DFT results

Compound & Space group & Case & Theory & Theoretical electronic band gap [eV] & experiment \\
\hline
cubic perovskite CsCdF3 & Pm-3m & - & PBE+SOC & 3.21 & - \\
KNaTe & Pnma & (001) surface, 9.4 Å film & HSE06@PBE & 2.47 & - \\
M'-YTaO4 (010) & #13 & 5.4-Å-thick slab & HSE06@PBE & 6.64 & YTaO4 (P2/c): optical gap 5.1 eV (at an unstated temperature, from absorption and luminescence, on a powder) \\
ZrTiO4 (001) & #12 & 14.5-Å-thick slab & PBEsol & 2.91 & bulk ZrTiO4 (alloy, Pbcn): band gap 3.65 eV (diffuse reflectance at room temperature) \\
PdNiGeSi (001) & #4 & 11.1-Å-thick slab & r2SCAN & 0.00 & - \\
face-centered cubic Co (111) & - & 16.2-Å-thick slab & PBE & 0.00 & bulk Co (A1, Fm-3m): band gap 0 eV (metallic, no gap) \\
cubic diamond (C) & - & (111) surface, H-passivated thin film, t = 16.5 Å & SCC-DFTB+LJ (tight binding) & 7.05 & bulk C (diamond, Fd-3m): band gap 5.4 eV (0 K) \\
Na2Ag2SeS & P4mm & - & PBE & 0.24 & - \\
Pb2HfTiO6 & #38 & - & PBE0 & 4.08 & - \\
orthorhombic GeSe & - & 2D form, 1 monolayer & HSE06 & 1.59 & GeSe (Pnma): band gap 1.26 eV (nanostructure, 4 layers, diffuse reflectance) \\
PtPdCo2 & Pmmm & (110) surface, 8.7 Å film & WC & 0.00 & - \\
RhAl3 (111) & #221 & 8.9-Å-thick slab & LDA & 0.00 & - \\